{"compound": "Hf3Ti2Ga3", "space_group": "P63/mcm", "method": "PET-OMat-S (machine-learned potential)", "average volume per atom [A^3/atom]": 18.3}
{"compound": "ordered Ga0.5Al0.5Sb", "space_group": "Cm", "method": "MACE-MPA-0+D3(BJ) (machine-learned potential)", "formation enthalpy [eV/atom]": -0.10}
{"compound": "AgBP2S6", "system": "sheet, -0.75% biaxial strain in its plane", "method": "PBEsol+D3", "remark": "doubtful: it relaxed to a cell whose proportions differ from the given one's by over 8%", "E_vac − E_CBM [eV]": 4.18}
{"compound": "BiInSe2Te", "space_group": "R3m", "method": "vdW-DF-C09", "effective mass of electrons [mₑ]": 0.19}
{"compound": "omeiite (OsAs2)", "method": "revPBE", "calculated lowest direct bandgap [eV]": 0.942}
{"compound": "CdMnS2", "space_group": "P-3m1", "method": "SevenNet-l3i5 (machine-learned potential)", "remark": "not the ground state", "average volume per atom [A^3/atom]": 19.4}
{"compound": "TiNb7N8", "space_group": "Pmmm", "method": "PBE", "remark": "doubtful: it includes the strain energy of another functional's geometry", "formation enthalpy [eV/atom]": -1.26}
{"compound": "Si3C2Sn", "space_group": "P3m1", "system": "-1.2% biaxial strain in the (0001) plane", "method": "PBE", "DOS near E_F (about ±0.2 eV) [states/eV per atom]": 0.109, "ΔE vs. the undeformed cell [meV/atom]": 2.653, "half-trace of the in-plane stress tensor (compression negative) [GPa]": -2.247}
{"compound": "PbZrO3", "space_group": "Amm2", "experimental value": "volume 14.36 Å³/atom (diffraction)", "method": "SevenNet-l3i5 (machine-learned potential)", "average volume per atom [A^3/atom]": 15.2}
{"compound": "PdNi3Ge2Si2", "space_group": "Pm", "system": "+1.5% biaxial strain in the (010) plane, other dimensions held", "method": "AM05", "DOS near E_F (about ±0.2 eV) [states/eV per atom]": 0.322}
{"compound": "SnCSi2Te8", "space_group": "P3m1", "method": "r2SCAN", "DOS near E_F (about ±0.4 eV) [states/eV per atom]": 0.707}
{"compound": "InGa5N6", "space_group": "Cm", "method": "PBEsol", "calculated lowest direct bandgap [eV]": 1.247}